Simulation summary

At the DFT-LDA level, rhombohedral Cr6 Fe7 (R3̄m, rhombohedral) shows a DOS within ~0.4 eV of E_F of 1.469 states/eV per atom, a spin polarization near the Fermi level of -0.61 % and a maximum spin magnetic moment on a single atom of 0.492 μ_B.

According to GGA-PBEsol, cubic In4 Ir1 (Im3̄m, cubic) has a formation enthalpy of -0.01 eV atom⁻¹.

According to r2SCAN-L, trigonal Bi2 Se6 Sn3 (P3̄1m, trigonal) has an average volume per atom of 30.0 A^3/atom.

At the HSE level, orthorhombic Hf3 Pt5 (Pbam, orthorhombic) shows a formation enthalpy of -1.19 eV atom⁻¹.

At the rev-vdW-DF2 level, rhombohedral Fe2 Lu1 O4 (R3̄m, rhombohedral) shows a DOS within ~0.2 eV of E_F of 0.522 states/eV per atom, a spin polarization near the Fermi level of -90.29 % and a maximum spin magnetic moment on a single atom of 3.806 μ_B.

At the SevenNet-0 (machine-learned potential) level, ZrSiS4 (I41/amd) shows a bulk modulus B_0 of 73 GPa.

At the r²SCAN level, monoclinic AlNbO₄ (-1.6% [010] uniaxial strain) shows a harmonic average of the effective mass of holes over crystal directions of 2.876 m0, a total energy per atom referenced to zero strain of 2.886 meV atom⁻¹ and a uniaxial stress (tension positive) of -4.756 GPa.

At the GGA-PBEsol level, B2 PuSe shows an average volume per atom of 21.5 A^3/atom. In experiments on PuSe (Fm-3m), the volume is 24.05 Å³/atom (diffraction).

According to r²SCAN, PtPdGe2 (Pmn21) (+1.5% biaxial strain in the (001) plane) has a longest center-to-vertex distance in the Pt coordination polyhedron of 3.020 Å and an out-of-plane strain normal to (001) of -1.532 %.

According to MS2, orthorhombic Au1 O2 Sr1 (Cmmm, orthorhombic) (remark: doubtful: it includes the strain energy of another functional's geometry) has a formation enthalpy of -1.54 eV atom⁻¹.

At the r2SCAN+rVV10 level, monoclinic F8 Ge2 Zr1 (C2/m, monoclinic) shows an average volume per atom of 14.8 A^3/atom.

According to AM05, tetragonal Cu1 Pd8 (I4/mmm, tetragonal) has a DOS within ~0.2 eV of E_F of 1.709 states/eV per atom.

According to SCAN0, orthorhombic As1 B3 P2 (Pmm2, orthorhombic) (at 4 GPa) has a theoretical minimum direct energy gap of 2.778 eV.

According to mBEEF, B2 NiHf has a DOS within ~0.2 eV of E_F of 0.810 states/eV per atom and an average v_F of 5.142 10⁵ m/s.

At the GGA-PBEsol level, cubic Al1 Ta1 (Pm3̄m, cubic) (remark: doubtful) shows an average v_F of 4.657 10⁵ m/s.

At the LDA (VWN) level, Mo₃AlC₂ MAX phase (lattice fixed to that of Mo₃GaC₂) shows a DOS within ~0.4 eV of E_F of 0.709 states/eV per atom.